Simulation summary

Calculations on In₅P₄Sb (R3m) with GAM yield an average volume per atom of 28.5 Å³ per atom. With PBEsol, we obtain for SrAlSi2 (P-3m1) a lowest zone-centre optic mode frequency (negative when imaginary) of 76.14 cm-1, a phonon contribution to the basal-plane electrical resistivity at room temperature of 35.91 μΩ cm, a phonon-induced electrical resistivity in the c direction at room temperature of 121.2 μΩ cm, an electron-phonon interaction constant lambda of 0.321 and a mean free path le of conduction electrons at room temperature of 8.286 nm. Calculations on magnesium aluminum selenide (MgAl₂Se₄) (R3̄m) with r2SCAN+D3(BJ) yield an average volume per atom of 23.7 Å³ per atom. Calculations on La4Ga4SeS (C2/m) with r2SCAN+rVV10 yield a DOS within ~0.2 eV of EF of 0.324 states/eV per atom. Calculations on hafnium zirconium lead oxide (Hf₂ZrPbO₈) (I4̄) with r2SCAN yield a conduction-band effective mass of 0.74 m_0. With PBEsol, we obtain for Cd3HgS2Te2 (P3m1) (+2% uniaxial strain along [0001]) an average volume per atom of 29.6 Å³ per atom. With PBEsol, we obtain for hafnium titanium tin oxide (HfTiSnO₆) (P312) an average volume per atom of 11.4 Å³ per atom. Calculations on Al₂Cu₂HfPd₂Zr (P4̄m2) with HSE06 yield a DOS within ~0.2 eV of EF of 0.277 states/eV per atom. With MACE-MPA-0 (machine-learned potential), we obtain for Bi₂La₂O₄SSe (Pm) a formation energy from the elements of -2.14 eV per atom. With PET-OMat-S (machine-learned potential), we obtain for Zn3Al2O6 (R3m) (remark: without LO-TO splitting) a top zone-centre optical mode of 693 cm-1. With PBEsol, we obtain for intermetallic ZrTi₂Ag (P4/mmm) a bulk elastic modulus of 115 GPa. With PBEsol, we obtain for AlBa₂In₃Se₄Te₄ (Pm) an orientationally averaged effective hole mass (harmonic average) of 0.736 m_0, a Voigt–Reuss–Hill shear modulus of 12.21 GPa, a modulus of elasticity (Hill average) of 31.26 GPa, a maximum zone-centre phonon frequency ω_max of the modelled cell of 334.2 cm-1, a mixing energy relative to BaAl₂Se₂Te₂ and BaIn₂Se₂Te₂ in the Cccm structure of 3.967 meV/atom and a Poisson's ratio νH in the Hill approximation of 0.280. Calculations on Hg₂SSe (Cmmm) with HSE06 yield a formation energy from the elements of -0.23 eV per atom. With PBEsol, we obtain for tin lead oxide (Sn₇PbO₁₂) (P1) (remark: doubtful) a total (electronic + ionic) dielectric constant of 23.1. Calculations on AgCaO₄Sb (I4̄) with PBEsol yield a lowest zone-centre optic mode frequency (negative when imaginary) of 37.89 cm-1. Calculations on manganese platinum oxide (MnPtO₄) (I4₁md) with SevenNet-l3i5 (machine-learned potential) (remark: not the ground state) yield a c11 of 331.2 GPa, a c12 of 19.93 GPa, a c13 of 115.5 GPa, a c33 of 337.9 GPa and a c44 of 71.66 GPa. Calculations on lithium cadmium indium selenide (LiCdInSe₃) (Cm) (+1.2% biaxial strain in the (001) plane) with LDA yield an average volume per atom of 25.8 Å³ per atom. With r2SCAN+rVV10, we obtain for thallium zirconium bromide (Tl₂ZrBr₆) (R3̄) an average volume per atom of 31.7 Å³ per atom. With SG4, we obtain for intermetallic HfTaWMo (Cmm2) an average volume per atom of 17.1 Å³ per atom. With r2SCAN-L, we obtain for CdSe₂Sn₂Te (P3m1) (+1.5% biaxial strain in the (0001) plane) an E_strain of 2.859 meV/atom and an avg. in-plane stress (+ = tension) of 1.031 GPa. Calculations on AgTlTe (Pnma) with HSE06 (remark: doubtful: it includes the strain energy of another functional's geometry) yield a formation energy from the elements of -0.29 eV per atom. As measured, it has a formation enthalpy of -63.59 kJ/mol (298 K, EMF). With r2SCAN+D3(BJ), we obtain for calcium indium sulfide (Ca₂In₂S₅) (P3̄m1) a conduction-band effective mass of 0.23 m_0. With r2SCAN, we obtain for intermetallic W₃Mo₅ (P4mm) (on the lattice of Ta3Mo5) an intrinsic resistivity at 300 K of 7.9 μΩ cm. Calculations on BaNbO₈P₂ (C2/m) (+1.5% uniaxial strain along [100]) with MACE-MPA-0 (machine-learned potential) yield an E_strain of 0.590 meV/atom and a tension-positive uniaxial stress of 0.808 GPa. Calculations on Ge₇Si (P4̄m2) (at 8 GPa) with GFN1-xTB (tight binding) (remark: without LO-TO splitting) yield a top zone-centre optical mode of 375 cm-1. With PBEsol, we obtain for CaMgMoO₆Sr (F4̄3m) a calculated lowest direct band-gap energy E_dir of 2.151 eV. With r2SCAN, we obtain for TiNbPd2 (P4/mmm) an average volume per atom of 15.7 Å³ per atom. Calculations on O₇Si₂SrZr (C2) with MS2 yield an orientationally averaged effective hole mass (harmonic average) of 2.699 m_0. Calculations on intermetallic Mo₆PtIr (Pm3̄) with HSE06 yield a calculated electronic band gap of 0.00 eV. With rigid-ion Morse (force field), we obtain for calcium zinc oxide (CaZn₇O₈) (P3m1) a c44 of 36.89 GPa, a Poisson's ratio νH in the Hill approximation of 0.397, a longitudinal sound speed in the polycrystalline material of 5.716 km s⁻¹, an isotropic aggregate VS of 2.359 km s⁻¹ and a θD^el of 344.1 K. With r2SCAN, we obtain for intermetallic W₅Au (Cmmm) (on the lattice of Ta5Au) a DOS within ~0.2 eV of EF of 0.545 states/eV per atom. With DD-PBE0, we obtain for GeMg₂O₆Sn (R3) a calculated lowest direct band-gap energy E_dir of 6.264 eV.